DFT results

Formula, Space group, System, Theory, Remark, Result, experiment
ferroelectric sodium nitrite, -, -, MACE-MPA-0+D3(BJ) (machine-learned potential), without LO-TO splitting, highest optical phonon frequency at Γ 1326 cm⁻¹, "highest zone-centre phonon 1327 cm⁻¹ (powder, Raman)"
BaAlSiH, #156, -, MS2, -, theoretical energy band gap 0.91 eV, -
GeS2O6, #14, -, DFT-r2SCAN, -, average electron effective mass 0.64 m0, -
Ga5P4As, #160, -, PBE0, -, theoretical energy band gap 2.69 eV, "Ga5P4As (alloy, F-43m): band gap 2.2 eV (300 K)"
hafnium disilicide, #70, -, MACE-MPA-0 (machine-learned potential), -, formation energy per atom -0.47 eV atom⁻¹, -
TaNbMo2Ir4Si4, Pm, -0.8% biaxial strain in the (001) plane, DFT-PBEsol, -, electronic DOS in a window of about ±0.4 eV centered on the Fermi energy 0.526 states/eV per atom; spin polarisation in the vicinity of the Fermi level 2.02 %; largest atomic spin magnetic moment 0.293 μB; strain-induced change in total energy 2.893 meV atom⁻¹; ⟨σ∥⟩ (tension positive) -3.809 GPa, -
Sc2GaAlO6, #187, P = 8 GPa, RPBE, -, average electron effective mass 0.61 m0, -
cadmium(II) telluride, #186, -, DFT-PBE, -, average electron effective mass 0.06 m0, CdTe (F-43m): electron mass 0.11 m_e (298 K)
magnesium orthogermanate, #227, "biaxial ε∥ = +1%, (110) plane", PET-MAD-S 1.6+D3(BJ) (machine-learned potential), -, strain-induced change in total energy 2.219 meV atom⁻¹; ⟨σ∥⟩ (tension positive) 3.561 GPa, -
cubic antiperovskite Na3OCl, -, "biaxial ε∥ = +2%, (001) plane", DFT-r2SCAN, -, strain-induced change in total energy 3.808 meV atom⁻¹; ⟨σ∥⟩ (tension positive) 1.637 GPa, -
La2ScAlO6, R-3, "+1% uniaxial strain along [1-100], other dimensions held", DFT-PBE, -, strain-induced change in total energy 1.067 meV atom⁻¹; uniaxial stress (tension positive) 2.890 GPa, -
molybdenum(IV) telluride, -, nanosheet, DFT-r2SCAN, -, conduction band minimum below the vacuum level 3.93 eV, -
TaMoO4, #109, -, DFT-PBEsol, -, formation energy per atom -2.39 eV atom⁻¹, -
trigonal tellurium, -, "biaxial ε∥ = +2%, (0001) plane", PBEsol+D3(BJ), without LO-TO splitting, highest optical phonon frequency at Γ 126 cm⁻¹, unstrained Te (P3221): highest zone-centre phonon 141 cm⁻¹ (Raman at room temperature)
rock-salt calcium monotelluride, #225, -, GLLB-SC, -, theoretical energy band gap 3.20 eV, optical gap 4.1 eV
HfTa2NbN4, #10, -, PW91, -, electronic DOS in a window of about ±0.2 eV centered on the Fermi energy 0.384 states/eV per atom, -